{"formula": "MgGeS2", "sg": "P63mc, #186", "xc": "hybrid DFT (HSE06)", "calculated smallest direct gap [eV]": 2.852}
{"formula": "KMg2Cd2As3", "sg": "R-3m, #166", "xc": "LAK", "calculated smallest direct gap [eV]": 0.935}
{"formula": "Sr4MgSe5", "sg": "R-3m, #166", "xc": "hybrid DFT (HSE06)", "calculated smallest direct gap [eV]": 3.296, "hole mass (harmonic mean over directions) [m_e]": 0.501}
{"formula": "CsKPbF6", "sg": "P312, #149", "xc": "DFT (PBEsol)", "calculated smallest direct gap [eV]": 3.907}
{"formula": "SiSn", "sg": "P3m1, #156", "xc": "hybrid DFT (HSE06)", "calculated smallest direct gap [eV]": 0.917}
{"formula": "monoclinic BaBiO3", "sg": "C2/m, #12", "xc": "SCAN", "calculated smallest direct gap [eV]": 1.219}
{"formula": "Ge2N2O", "sg": "Cmc21, #36", "xc": "hybrid DFT (HSE06)", "calculated smallest direct gap [eV]": 4.561}
{"formula": "ZnS", "sg": "P3m1, #156", "case": "-1.5% (10-10) biaxial strain", "experiment": "unstrained ZnS (zinc-blende, F-43m): band gap 3.67 eV (298 K, direct, optical absorption)", "xc": "DFT (r2SCAN)", "calculated smallest direct gap [eV]": 2.780}
{"formula": "LiF3", "sg": "R-3m, #166", "xc": "DD-r2SCANH", "calculated smallest direct gap [eV]": 7.285}
{"formula": "SrPbN2", "sg": "I-42d", "xc": "hybrid DFT (HSE06)", "calculated smallest direct gap [eV]": 1.207}
{"formula": "Cu2SiS2Te", "sg": "Imm2, #44", "case": "pressurized to 12 GPa", "xc": "BEEF-vdW", "calculated smallest direct gap [eV]": 1.119}
{"formula": "Al2InGaNSb3", "sg": "Amm2, #38", "xc": "HISS+SOC", "calculated smallest direct gap [eV]": 0.865, "hole mass (harmonic mean over directions) [m_e]": 0.441}
{"formula": "ilmenite-type ZnSnO3", "sg": "R-3", "experiment": "optical gap 3.7 eV (at an unstated temperature, by optical absorption)", "xc": "DFT (r2SCAN)", "calculated smallest direct gap [eV]": 2.274}
{"formula": "Mg2Zn2SeTe3", "sg": "P-4m2, #115", "case": "+1.5% shear, axes [100] and [001]", "xc": "DFT (LDA)", "calculated smallest direct gap [eV]": 1.803}
{"formula": "Cs2SeI4", "sg": "I4/mmm, #139", "case": "+2.4% (001) biaxial strain", "xc": "hybrid DFT (HSE06)", "calculated smallest direct gap [eV]": 2.650, "energy relative to the unstrained cell [meV/atom]": 1.900, "mean in-plane stress, positive in tension [GPa]": 0.232}
{"formula": "KNbO3", "sg": "P4mm, #99", "case": "uniaxially strained by +2% along [001]", "xc": "HLE16", "calculated smallest direct gap [eV]": 2.441}
{"formula": "SiH3Br", "sg": "Pmn21, #31", "xc": "HSE12s", "calculated smallest direct gap [eV]": 5.917}
{"formula": "GaAl3As3Sb", "sg": "P3m1, #156", "case": "-2.4% (0001) biaxial strain", "xc": "DFT (PBEsol)", "calculated smallest direct gap [eV]": 0.179}
{"formula": "SrCaZnAs2", "sg": "Cmc21, #36", "case": "+1.6% (100) biaxial strain", "xc": "hybrid DFT (HSE06)", "calculated smallest direct gap [eV]": 1.318, "energy relative to the unstrained cell [meV/atom]": 3.470, "mean in-plane stress, positive in tension [GPa]": 1.346}
{"formula": "ZnInAsSe", "sg": "R3m", "case": "-1% biaxial strain in the (0001) plane", "xc": "PBEsol+D3", "calculated smallest direct gap [eV]": 0.270}
{"formula": "InAlN2", "sg": "Pmn21", "experiment": "Al0.5In0.5N (alloy, wurtzite, P63mc): optical gap 2.56 eV (film, sputtered on sapphire, degenerate n-type 10^20-10^21 cm-3, Burstein-Moss shifted)", "xc": "hybrid DFT (HSE06)", "calculated smallest direct gap [eV]": 2.220}
{"formula": "Mg4InGaP2N8", "sg": "Pm, #6", "xc": "DD-RSH-CAM", "calculated smallest direct gap [eV]": 4.467}
{"formula": "ScMoN3", "sg": "Ama2, #40", "case": "+3% (100) biaxial strain", "xc": "DFT (PBEsol)", "calculated smallest direct gap [eV]": 1.233}
{"formula": "BaZrN2", "sg": "I-42d, #122", "experiment": "BaZrN2 (P4/nmm): smallest direct gap 1.99 eV (298 K, diffuse reflectance)", "xc": "hybrid DFT (HSE06)", "calculated smallest direct gap [eV]": 3.156}